SevenNet-l3i5 (machine-learned potential) gives the sodium zinc oxide Na2Zn2O3 (P43212) an E_f of -1.42 eV/atom.

revTPSS predicts that cubic spinel ZIS (remark: doubtful: it includes the strain energy of another functional's geometry) has an E_f of -0.63 eV/atom.

r²SCAN+rVV10 predicts that the scandium niobium ruthenium silicide ScNbRu2Si2 (Pmn21) (remark: doubtful: it includes the strain energy of another functional's geometry) has an E_f of -0.83 eV/atom.

PBE+D3(BJ) predicts that a sheet of HfNI (R-3m) (1 layer) has an E_f of -1.60 eV/atom.

PBE+D3 predicts that antifluorite potassium sulphide (remark: doubtful: it includes the strain energy of another functional's geometry) has an E_f of -1.15 eV/atom. Experiment gives it a formation enthalpy of -380.6 kJ/mol (powder, 298.15 K, National Bureau of Standards selected value from evaluated thermochemical measurements).

DFT (PBE) gives the Ti-Ga-Al compound Ti2GaAl (Pmmm) an E_f of -0.44 eV/atom.

MACE-MPA-0 (machine-learned potential) predicts that In3GaAl2As2Sb4 (Cm) has an E_f of -0.19 eV/atom.

DFT-LDA predicts that a sheet of Sb2STe2 (R3m) (1 layer) (remark: doubtful: it includes the strain energy of another functional's geometry) has an E_f of -0.09 eV/atom.

DFT (PBE) gives a free-standing 2D crystal of hafnium zirconium sulfide Hf2ZrS6 (C2/m) (1L nanosheet) (remark: doubtful: it includes the strain energy of another functional's geometry) an E_f of -1.63 eV/atom.

revTPSS gives In4Ga4As7P (Pm) (remark: doubtful: it includes the strain energy of another functional's geometry) an E_f of -0.22 eV/atom.

r2SCAN meta-GGA gives sodium bismuth sulfide (I41/amd) an E_f of -0.86 eV/atom.

DFT (PBE) predicts that a free-standing 2D crystal of SnGeSeTe (Pm) (1L nanosheet) (remark: doubtful: it includes the strain energy of another functional's geometry) has an E_f of -0.20 eV/atom.